{"compound": "LiSr₄B₃N₆", "space_group": "Im3̄m", "method": "HSEsol", "remark": "without LO-TO splitting", "highest Γ-point phonon frequency [1/cm]": 1728}
{"compound": "Zn₃Te₂Se", "space_group": "Cc", "method": "r2SCAN+rVV10", "remark": "without LO-TO splitting", "highest Γ-point phonon frequency [1/cm]": 211}
{"compound": "CaV₂O₆ (calcium metavanadate)", "space_group": "C2/m", "method": "r²SCAN", "remark": "without LO-TO splitting", "highest Γ-point phonon frequency [1/cm]": 1001, "measured": "highest zone-centre phonon = 958 cm⁻¹ (powder, Raman spectroscopy)"}
{"compound": "fergusonite yttrium orthotantalate", "space_group": "C2/c", "method": "HSE", "remark": "without LO-TO splitting", "highest Γ-point phonon frequency [1/cm]": 831, "measured": "highest zone-centre phonon = 825 cm⁻¹ (powder, Raman at room temperature)"}
{"compound": "Ca2Ga2GeO7", "space_group": "P21", "method": "r²SCAN", "remark": "without LO-TO splitting", "highest Γ-point phonon frequency [1/cm]": 840}
{"compound": "NdHfSbO₆", "space_group": "P312", "method": "r²SCAN", "remark": "without LO-TO splitting", "highest Γ-point phonon frequency [1/cm]": 669}
{"compound": "CaNdMnTiO₆", "space_group": "Pc", "method": "r2SCAN+U", "remark": "without LO-TO splitting", "highest Γ-point phonon frequency [1/cm]": 740}
{"compound": "claudetite I (arsenious oxide)", "method": "r2SCAN+rVV10", "remark": "without LO-TO splitting", "highest Γ-point phonon frequency [1/cm]": 854, "measured": "highest zone-centre phonon = 814 cm⁻¹ (Raman)"}
{"compound": "La₂Bi₄O₉", "space_group": "C2", "method": "r²SCAN", "remark": "without LO-TO splitting", "highest Γ-point phonon frequency [1/cm]": 595}
{"compound": "rutile SnO2", "space_group": "P42/mnm", "method": "r²SCAN", "remark": "without LO-TO splitting", "highest Γ-point phonon frequency [1/cm]": 764, "measured": "highest zone-centre phonon = 776 cm⁻¹ (rutile, B2g Raman)"}
{"compound": "Ga₂Si₂O₇", "space_group": "C2/c", "method": "r²SCAN", "remark": "without LO-TO splitting", "highest Γ-point phonon frequency [1/cm]": 1121}
{"compound": "MgHfN₂", "space_group": "R3̄m", "method": "r²SCAN", "remark": "without LO-TO splitting", "highest Γ-point phonon frequency [1/cm]": 661}
{"compound": "BaTa₂O₆ (barium metatantalate)", "space_group": "P3̄1m", "method": "HSE", "remark": "without LO-TO splitting", "highest Γ-point phonon frequency [1/cm]": 786}
{"compound": "perovskite praseodymium scandium oxide", "method": "HSE", "remark": "without LO-TO splitting", "highest Γ-point phonon frequency [1/cm]": 675}
{"compound": "Mg₂ZnO₃", "space_group": "P3̄m1", "method": "r²SCAN", "remark": "without LO-TO splitting", "highest Γ-point phonon frequency [1/cm]": 635}
{"compound": "La2MgTiO6", "space_group": "P21/c", "method": "HSE", "remark": "without LO-TO splitting", "highest Γ-point phonon frequency [1/cm]": 721, "measured": "highest zone-centre phonon = 722.2 cm⁻¹ (powder, Raman)"}